DFT results

Within DFT-HSE06, the (100) surface plane of SrMg2AuGa intermetallic (No. 107) (6.6 Å slab) is found to have a WF of 3.23 eV. Within BLYP, the HfTiCN (110) surface (No. 123) (4.4 Å slab) is found to have a WF of 2.36 eV. The (100) surface plane of CaRuGa2 intermetallic (No. 62) (11.0 Å slab) was studied in DFT-PBEsol, where its WF equals 4.10 eV. Experimentally, PdSe2 (puckered pentagonal layered, Pbca) has a work function of 4.88 eV (film, 20 layers, Kelvin probe force microscopy). the 1T-PdSe2 (11-20) surface (7.5 Å slab) was studied in rMGGAC, where its WF equals 4.80 eV. Within DFT-HSE06, the (11-20) surface of Co4Pd (R-3m) (7.6 Å film) is found to have a WF of 4.35 eV. A (0001)-oriented film of Pt2Cu intermetallic (~13 Å thick, outermost Pt replaced by Au) was studied in DFT-r2SCAN (remark: doubtful), where its WF equals 4.97 eV. Within BLYP, the (110) surface plane of MnFe2Ni3 intermetallic (No. 38) (6.1 Å slab) is found to have a WF of 3.49 eV. Within DFT-HSE06, the (010) surface plane of WCo5Pt6 intermetallic (No. 65) (11.3 Å slab) is found to have a WF of 4.59 eV. Within DFT-r2SCAN, the (10-10) surface plane of Y2Pd6Sb3 (yttrium palladium antimonide) (No. 189) (6.6 Å slab) is found to have a WF of 4.17 eV. The (10-10) surface plane of Ru5Ir intermetallic (No. 189) (16.2 Å slab) was studied in DFT-HSE06, where its WF equals 4.38 eV. Within rev-vdW-DF2, the (100) surface plane of Nb6WRh intermetallic (No. 139) (4.6 Å slab) is found to have a WF of 4.67 eV. Within rVV10, an atomically thin sheet of Ni3GaTe2 (nickel gallium telluride) (No. 194) (1 monolayer) is found to have a WF of 4.39 eV. the ordered ScTe0.5Se0.5 (11-20) surface (No. 187) (9.7 Å slab) was studied in r2SCAN+SOC, where its WF equals 3.30 eV. Within BLYP, the La4CSe3 (110) surface (No. 13) (10.7 Å slab) is found to have a WF of 2.00 eV. Within DFT-PBEsol, a (10-10)-oriented film of Mg3Y3Ir2Au intermetallic (~13 Å thick, indexed on the ordered crystal's axes, outermost Y replaced by La) is found to have a WF of 2.52 eV. Within vdW-DF-C09, a sheet of Zr2TaS6 (C2/m) (2 layers) is found to have a WF of 5.43 eV.